First-principles data

1. NbRh (P2/m, no. 10), P = 12 GPa: optB86b-vdW theoretical energy gap 0.00 eV; vs experimental value: NbRh (phase not stated) at ambient pressure: band gap 0 eV (a metal, no gap)
2. RbH2PO3S (Cm, no. 8), cell parameters taken from KH2PO3S: r2SCAN50 theoretical energy gap 8.97 eV
3. BeZnTe2 (P3m1, no. 156): DFT-HSE06 theoretical energy gap 2.58 eV
4. rutile tin dioxide, (110) plane strained biaxially by +3.6%: DFT-PBEsol theoretical energy gap 0.23 eV; vs experimental value: unstrained SnO2 (rutile, P42/mnm): band gap 3.5 eV
5. tantalum (Im-3m, no. 229), uniaxial strain ε = -1% along [001]: LAK theoretical energy gap 0.00 eV; vs experimental value: unstrained Ta (Im-3m): band gap 0 eV (a metal, no gap)
6. Al2TeS2 (Cc, no. 9): TASK theoretical energy gap 2.36 eV
7. NbMo2Se2Te4 (P3m1), -3% biaxial strain in the (0001) plane: DFT-HSE06 theoretical energy gap 0.00 eV
8. VPbO2 (R-3m, no. 166), uniaxial strain ε = +3% along [1-100]: MS-B86bl theoretical energy gap 0.00 eV
9. tellurium disulfide (C2, no. 5), +3.6% biaxial (100) strain at constant perpendicular cell length: rev-vdW-DF2 (remark: doubtful: it relaxed to a cell whose proportions differ from the given one's by over 8%) theoretical energy gap 0.72 eV
10. Li2NbSbO6 (R-3), on the lattice of Li2NbBiO6: r2SCANh theoretical energy gap 3.89 eV
11. molybdenum trifluoride (C2/m, no. 12): rVV10 theoretical energy gap 0.70 eV
12. Y2AgCu3 (P4mm, no. 99): mBEEF theoretical energy gap 0.00 eV
13. LiYTe2 (R-3m, no. 166): DFT-PBEsol theoretical energy gap 0.74 eV
14. CdHg2Zn2O5 (R3m): DFT-PBEsol theoretical energy gap 0.00 eV
15. BiGaSeTe2 (R-3m, no. 166): rVV10 theoretical energy gap 0.00 eV
16. magnesium telluride (P-3m1, no. 164): r2SCAN+D3(BJ) theoretical energy gap 2.53 eV; vs experimental value: MgTe (phase not stated): band gap 3.49 eV
17. Ba3STe2 (I4/mmm): SCAN+rVV10 theoretical energy gap 1.87 eV
18. Be5Sc (P6/mmm, no. 191): rSCAN theoretical energy gap 0.00 eV
19. Pd5Sn (C2/m), +3% biaxial strain in the (010) plane, other dimensions held: r2SCAN+SOC theoretical energy gap 0.00 eV
20. Lu2CN2O2 (P63/mmc), on the lattice of Y2CN2O2: revTPSS theoretical energy gap 3.86 eV
21. Ga4Al2Sb3As3 (P-4m2, no. 115): r2SCANh theoretical energy gap 1.06 eV
22. SnSeTe (P-3m1, no. 164): HISS theoretical energy gap 0.00 eV
23. antifluorite magnesium silicide: r2SCANh theoretical energy gap 0.78 eV; vs experimental value: band gap 0.77 eV (extrapolated to 0 K)
24. CuInSn (P4_2/mmc, no. 131): HISS theoretical energy gap 0.00 eV
25. BaCu2S2 (P-3m1, no. 164): DFT-HSE06 theoretical energy gap 2.10 eV; vs experimental value: BaCu2S2 (phase not stated): band gap 2.3 eV
26. YScAl2N4 (P2/m), +3.6% biaxial strain in the (001) plane, other dimensions held: DFT-PBEsol theoretical energy gap 0.67 eV
27. MgCuAs (P6_3/mmc, no. 194): HSE12s (remark: doubtful) theoretical energy gap 0.23 eV
28. LiSb3O4F2 (Amm2, no. 38): PBEsol+D3 theoretical energy gap 2.19 eV
29. AuAlSe2 (Pccm, no. 49): HSE06+D3 theoretical energy gap 2.43 eV
30. Ag2CuIn (P4/mmm, no. 123): DFT-PBEsol theoretical energy gap 0.00 eV
31. PbRuTeO6 (P312): CAM-B3LYP theoretical energy gap 5.14 eV
32. orthorhombic tridymite (silica) (C222_1, no. 20), (001) plane strained biaxially by +0.5%: DFT-PBEsol theoretical energy gap 5.59 eV; vs experimental value: unstrained SiO2 (phase not stated): band gap 9.0 eV (indirect)